Calculated properties

Ga3BIn [Pm-3m, #221] by MACE-MPA-0 (machine-learned potential) (remark: without LO-TO splitting) -> top zone-centre optical mode 344 cm⁻¹
Zr3Si3N8 [R3], +1.2% biaxial strain in the (0001) plane by DFT (PBEsol) -> effective mass of electrons 0.98 m_0
BaAu2PAs [I4mm, #107] by DFT (PBEsol) -> ρ 9.731 g/cc, avg. NN distance rNN 2.639 Å, lattice parameter a 4.601 Å, c 10.27 Å, ⟨d⟩ from the Au site to its 4 NNs 2.693 Å
SnWO5 [I4mm, #107], at 4 gigapascals by DFT (PBEsol) -> volumetric strain -3.459 %
MgCoO2 [P2_1/m, #11] by r2SCAN meta-GGA -> magnetic moment per atom 0.00 Bohr magnetons per atom
LuYAl2O6 [Pmma], Pmma order with 33% unlike pairs by DFT (PBEsol) -> configurational energy (Imm2 ordering taken as zero) 0.967 meV/atom
TaGe2Sb [R3m, #160] by PET-OMat-S (machine-learned potential) (remark: doubtful: it relaxed to a cell whose proportions differ from the given one's by over 8%) -> volume 21.2 Å^3/atom
Zr2CN [R-3m] by DFT (PBEsol) -> average Fermi velocity 8.233 10⁵ m/s, ΔE (vs. Fmmm phase) 2.18 meV/atom
Al5P4As [I-4, #82] by GFN1-xTB (tight binding) -> B0 70 GPa
WTeMo2O12 [P4, #75], (100) plane strained biaxially by -1.5% by DFT (PBEsol) -> energy relative to the unstrained structure 5.904 meV/atom, average in-plane stress (tensile positive) -4.918 GPa
MgZn2O3 [Cm, #8], ordered, space group Cm, 50% unlike pairs by r2SCAN+D4 (remark: doubtful: it includes the strain energy of another functional's geometry) -> heat of formation -2.13 eV atom⁻¹
Ga2Al3P2As3 [R3m] by MACE-MPA-0 (machine-learned potential) -> volume 22.4 Å^3/atom
In3Te2S [I4/mmm, #139], at 3 gigapascals by r2SCAN meta-GGA -> lattice parameter a 4.236 Å, c 17.66 Å, ρ 6.620 g/cc, avg. NN distance rNN 2.831 Å
BiGaAsSb [R3m] by DFT-LDA (remark: doubtful) -> average Fermi velocity 11.17 10⁵ m/s
Sn3HfF10 [Pmmm, #47] by PET-OMAD-S (machine-learned potential) -> volume 13.3 Å^3/atom
MnCo4Ni3 [P-4m2, #115], (100) plane strained biaxially by +0.8% by DFT (PBEsol) -> c 6.998 Å, ρ 9.111 g/cc, avg. NN distance rNN 2.438 Å, minimum distance from Co to its nearest neighbors 2.423 Å, maximum first-shell bond length around cobalt 2.519 Å, strain along the (100) plane normal -0.962 %
MoS2, sheet, +1.6% uniaxial strain in its plane, at right angles to a shortest lattice vector, other dimensions held by DFT-LDA -> energy relative to the unstrained structure 2.903 meV/atom, uniaxial stress (tension positive) 2.141 N/m
WMoSe4, sheet by DFT-LDA -> avg. NN distance rNN 2.501 Å, separation of the outermost nuclei along the surface normal 3.318 Å, lattice parameter a 3.243 Å, b 5.618 Å, ⟨d⟩ from the Se site to its 3 NNs 2.502 Å
CrZnTe2 [R-3m] by WC (remark: not the ground state) -> N(E) within ~0.2 eV of EF 0.441 states/eV per atom, average Fermi velocity 4.423 10⁵ m/s, spin polarization P close to the Fermi level 3.07 %, largest local spin magnetic moment μ_spin 3.157 Bohr magnetons
SnGe5Si10 [P1, #1] by PET-MAD-S 1.6 (machine-learned potential) -> volume 21.7 Å^3/atom
B2NP [Cm, #8], uniaxial [001] strain of +2.4%, laterally clamped by PBE+D3(BJ) -> energy relative to the unstrained structure 9.445 meV/atom, applied uniaxial stress (σ > 0 for tension) 13.09 GPa
LaH2F [P6/mmm, #191], uniaxially strained by +1% along [11-20] by DFT (PBEsol) -> average strain perpendicular to the loading direction -0.154 %
SnGe [P6_3/mmc, #194] by GFN1-xTB (tight binding) (remark: doubtful: it relaxed to a cell whose proportions differ from the given one's by over 8%) -> elastic Debye temperature θD 262.2 K
MgPbS2 [R3m] by WC -> effective mass of electrons 0.53 m_0
Sn2CdS3 [P-3m1, #164] by SevenNet-l3i5 (machine-learned potential) (remark: without LO-TO splitting) -> top zone-centre optical mode 246 cm⁻¹
nickel monoaluminide [P-6m2, #187] by MACE-MPA-0 (machine-learned potential) -> volume 12.4 Å^3/atom [observed: NiAl (Pm-3m): volume 11.96 Å³/atom (diffraction)]
AlCu2InO4 [P-3m1, #164], (0001) plane strained biaxially by -0.8% by HSE06 hybrid DFT -> calculated minimum vertical band gap 3.370 eV
TiSi2 [Fm-3m] by DFT (PBE) (remark: without LO-TO splitting) -> top zone-centre optical mode 294 cm⁻¹
Au4PF [P-43m, #215] by PET-MAD-S 1.6 (machine-learned potential) (remark: without LO-TO splitting) -> top zone-centre optical mode 444 cm⁻¹
Cu6InBi [Pmm2, #25] by PBEsol+D3 (remark: doubtful: it includes the strain energy of another functional's geometry) -> heat of formation 0.11 eV atom⁻¹
Ga3NSb2 [I-4m2, #119] by DFT (PBEsol) -> N(E) within ~0.2 eV of EF 0.326 states/eV per atom
SnSi3Ge4 [Amm2, #38], (001) plane strained biaxially by -3% by DFT (PBE) -> volume 22.8 Å^3/atom